DFT results

vdW-DF2 run on SrAgZn (P-62m) (remark: doubtful: it relaxed to a cell whose proportions differ from the given one's by over 8%) finished: volume per atom = 28.2 A^3/atom
BLYP run on LaHg2Zn (Fm-3m, no. 225) finished: volume per atom = 26.9 A^3/atom
rev-vdW-DF2 run on PNO2F6 (C2/m, no. 12), -2% biaxial strain parallel to (001) finished: volume per atom = 11.5 A^3/atom
DFT (LDA) run on Hf2Sn (P63/mmc, no. 194) finished: volume per atom = 20.3 A^3/atom
EAM (force field) run on TiPd2Ag4 (C2/m), +1% uniaxial strain along [010] (remark: doubtful: it relaxed to a cell whose proportions differ from the given one's by over 8%) finished: volume per atom = 16.5 A^3/atom
MACE-MPA-0 (machine-learned potential) run on Ba3In2Se6 (I4/mmm, no. 139) finished: volume per atom = 33.1 A^3/atom
HSE06+D3(BJ) run on TiMoS2Se2 (P3m1, no. 156), ε_[11-20] = +1.5%, uniaxial finished: volume per atom = 18.6 A^3/atom
DFT (PBEsol) run on Y4Ag3Hg (P4/mmm) finished: volume per atom = 23.4 A^3/atom
MACE-MPA-0 (machine-learned potential) run on Rb3TaTe4 (I-43m, no. 217) finished: volume per atom = 44.2 A^3/atom
DFT (r2SCAN) run on Cd7PbS7Se (R3m, no. 160) finished: volume per atom = 26.9 A^3/atom
DFT (r2SCAN) run on CaO2 (I41/amd) finished: volume per atom = 16.8 A^3/atom
PET-OMAD-S (machine-learned potential) run on TaSi2 (C2/m, no. 12), ε_[001] = -1%, uniaxial finished: volume per atom = 15.8 A^3/atom; vs expt.: unstrained TaSi2 (P6422): volume = 14.47 Å³/atom (diffraction)